WNbS$_2$Se$_2$, two-dimensional (2D) nanosheet by DFT-PBEsol → workfunction 5.83 eV
AlCuAsI (R3m), two-dimensional (2D) nanosheet, thickness of 2 layers by PBE+D4 (remark: doubtful) → workfunction 4.24 eV
PtHfSe$_2$Te$_2$, neutral antisite Te on the Se sublattice (next to 1 Hf and 2 Pt) in a sheet, 36-site supercell by DFT-PBEsol (remark: doubtful) → workfunction 4.34 eV
tantalum monoarsenide (TaAs), film with its surfaces parallel to the (100) planes, about 9 Å thick, with phosphorus in place of the outermost arsenic by RPBE → workfunction 4.30 eV
MnP-type nickel monosilicide, (001) surface plane, slab thickness = 13.8 Å by DFT-PBEsol → workfunction 4.49 eV; vs measured: NiSi (Pnma): work function 4.82 eV
PtSc$_2$Li (Fm$\bar{3}$m), (110) surface plane, slab thickness = 9.2 Å by DFT (r2SCAN) → workfunction 3.78 eV
tetragonal WSi2 (I4/mmm), (001) surface, 11.8 Å film by DFT-PBE → workfunction 4.51 eV; vs measured: WSi2 (I4/mmm): work function 4.7 eV (300 K)
In2Ga (I4/mmm), (001) surface, 18.9 Å film by WC → workfunction 4.05 eV
elemental bismuth (Bi), film with its surfaces parallel to the (0001) planes, ≈8-Å-thick layer by PBE+D3(BJ)+SOC (remark: doubtful) → workfunction 3.90 eV
NiPd$_2$Co (Pmm2), (110) surface plane, slab thickness = 8.5 Å by DFT-PBEsol → workfunction 5.13 eV
TaGeSi (Fdd2), (010) surface plane, slab thickness = 6.5 Å by DFT (LDA) → workfunction 4.50 eV
vanadium(IV) selenide (VSe$_2$) (P$\bar{3}$m1), two-dimensional (2D) nanosheet, thickness of 4 layers by DFT (r2SCAN) (remark: doubtful) → workfunction 5.07 eV; vs measured: VSe2 (P-3m1): work function 5 eV (film, 1 layer, 300 K, synchrotron photoemission)